Simulation summary

Calculations on Cs2NbCl4Br2 [I4/mmm] with SG4 yield a volume of 32 Å³/atom.

With PBEsol, we obtain for tetragonal VGeO$_{4}$ [I4$_{1}$md] a net moment of 0.2 μB/atom.

With PBEsol, we obtain for hexagonal TaNbCN [P6$_{3}$mc] a density of states within about 0.4 eV of the Fermi level of 0.316 states/eV per atom.

Experiment gives Cs2AgFeCl6 (Fm-3m) a band gap of 1.6 eV (cubic double perovskite, UV-Vis diffuse reflectance). Calculations on cubic cesium silver iron chloride with HSEsol (remark: not the ground state) yield a computed band gap of 1.9 eV.

Calculations on FrAgSnCl6 [P312] with HSE06 yield an elastic constant C44 of 4.86 GPa, a Poisson's ratio (Hill average) of 0.359, a longitudinal speed of sound in a polycrystal of 2.271 km/s, a transverse speed of sound in a polycrystal of 1.064 km/s and an elastic Debye temperature of 107.7 K.

Calculations on the (11$\bar{2}$0) surface of hexagonal TaMo$_{2}$C [P6$_{3}$/mmc] (6.0-Å-thick slab) with r2SCAN (remark: doubtful: the cells may differ in a second way, such as a distortion that only some of them made, so their differences needn't come from the stated change) yield a work function of 3.7 eV.

With PBEsol, we obtain for a neutral Ni-on-Zr antisite in ZrCrNi4 [F-43m] (24-atom cell) (remark: not the ground state) a density of states within about 0.4 eV of the Fermi level of 1.267 states/eV per atom, a spin polarisation near the Fermi level of 10.93 %, a net spin moment of the cell of 18.54 μB and a largest spin moment on one atom of 3.042 μB.

Calculations on a slab model of the (100) surface of Sc$_{4}$GeS$_{3}$ (about 8 Å thick, with indium in place of the outermost scandium) with SG4 yield a work function of 3.7 eV.

In the lab, ZnGeP2 (I-42d) shows a Debye temperature of 428 K (chalcopyrite, calorimetric, 0 K value, low-temperature specific heat). With HSE06, we obtain for chalcopyrite ZnGeP2 [I-42d] an elastic constant C44 of 69.05 GPa, a Poisson's ratio (Hill average) of 0.234, a longitudinal speed of sound in a polycrystal of 6.122 km/s, a transverse speed of sound in a polycrystal of 3.607 km/s and an elastic Debye temperature of 437.5 K.

With r2SCAN-L, we obtain for the (110) surface of Sn3AsTe2 [I4/mmm] (12.1 Å film) (remark: doubtful) a density of states within about 0.2 eV of the Fermi level of 0.443 states/eV per atom.

With PBEsol, we obtain for the (110) surface of Mg2ScZn [P4mm] (17.8 Å film) a density of states within about 0.2 eV of the Fermi level of 0.746 states/eV per atom.

With PET-MAD-S 1.6 (machine-learned potential), we obtain for Re substituting for W (site 1 of 3) in Ta3W3Mo [Cm] (1 in 12) a substitution energy of -0.2 eV.

Calculations on the Sn$_{Ge}$ defect in orthorhombic MgAg$_{2}$GeS$_{4}$ [Pmn2$_{1}$] (1 out of 4) with r2SCAN+D3(BJ) yield a substitution energy of -0.1 eV.

Calculations on the (10$\bar{1}$0) surface of rhombohedral Ca$_{4}$Pt$_{3}$Ag [R$\bar{3}$m] (4.3-Å-thick slab) with HSE06 yield a density of states within about 0.2 eV of the Fermi level of 0.357 states/eV per atom.

Calculations on the Ge$_{Sb}$ defect in trigonal RaSb$_{2}$O$_{6}$ [P$\bar{3}$1m] (1 out of 12) with r2SCAN+rVV10 yield a net spin moment of the cell of 1 μB and a largest spin moment on one atom of 0.136 μB.

Calculations on orthorhombic Ba$_{2}$SrO$_{3}$ [Fddd] with r2SCAN yield an energy of formation of -2.8 eV/atom.